Computed values

Li2EuSiO4 (P3121) by DFT-r2SCAN -> mean Bader basin volume (Li) 3.0 Å³, mean Bader basin volume (Eu) 18.1 Å³, mean Bader basin volume (Si) 2.8 Å³, mean Bader basin volume (O) 15.7 Å³
ZrP2S8 (P-4n2) by DFT-r2SCAN -> r2SCAN gap without the coupling 1.62 eV
magnesium zinc cobalt oxide (Mg6ZnCoO8) (P4/mmm) by r²SCAN+U shifted to the HSE06 gap -> onset of direct absorption at 1 per μm 5.34 eV, theoretical onset above band gap 1.05 eV, onset of direct absorption at 10 per μm 5.86 eV, direct absorption at 589 nm 0.00 per μm, efficiency of an ideal solar cell 0.5 μm thick by direct absorption 0.0 %
MgHg2Br6 (C2/m) by r²SCAN+rVV10 -> mean Bader basin volume (Mg) 6.1 Å³, mean Bader basin volume (Hg) 22.3 Å³, mean Bader basin volume (Br) 36.4 Å³
ScZnGaSi (Pmmm) by DFT-r2SCAN -> elastic constant (C44) 49.5 GPa, elastic constant (C55) 34.8 GPa, elastic constant (C66) 48.0 GPa
ThH2Br2 (R-3m) by r²SCAN+rVV10 -> electron mass (in the ab plane) 1.5 m_e
intermetallic MgTi4Ir5 (P4/mmm) by DFT-r2SCAN (remark: metallic, and in good metals electrons carry most of the heat) -> bulk over shear modulus 2.26, longitudinal sound speed 5.01 km/s, transverse sound speed 2.64 km/s, mean sound speed 2.96 km/s, Debye temperature 357 K, minimum lattice thermal conductivity 0.95 W/(m K)
rhabdophane-type YPO4 by DFT-r2SCAN -> electron effective mass 0.77 electron masses
intermetallic La4CoAg2 (C2/m) by DFT-r2SCAN -> elastic constant (C44) 14.4 GPa, elastic constant (C55) 16.8 GPa, elastic constant (C66) 26.5 GPa, elastic constant (C15) -11.0 GPa, elastic constant (C25) -0.9 GPa, elastic constant (C35) -3.6 GPa
iron silicide (FeSi) (P21/c) by DFT-r2SCAN -> bulk modulus 192 GPa; vs measured: FeSi (B20, P213): bulk modulus 176 GPa (single crystal, single-crystal X-ray diffraction)
intermetallic Ti6ZnSn (P-6m2), 119Sn Mössbauer spectrum by DFT-r2SCAN -> isomer shift against CaSnO3 or SnO2 (Sn) 1.49 mm/s, quadrupole splitting (Sn) -0.07 mm/s, field gradient Vzz (Sn) 0.80 ×10²¹ V/m², field gradient's asymmetry (Sn) 0.00
Ti2CN (P4/mmm) by DFT-r2SCAN -> interband ε2 (3 eV) 12, interband ε2 (5 eV) 11
Fe2RhPd9 (P4/mmm) by DFT-r2SCAN -> volume 14.5 Å³ per atom
Ti11Sb5 (I422) by DFT-r2SCAN -> formation energy -0.50 eV per atom
C4H7BF2N2O2 (P21/c) by DFT-HSE06 -> theoretical band gap 4.30 eV
B2O3 (P212121) by DFT-HSE06 -> theoretical least direct gap 10.17 eV, theoretical band gap with spin-orbit coupling 10.10 eV; vs measured: B2O3 (amorphous): optical gap 7.2 eV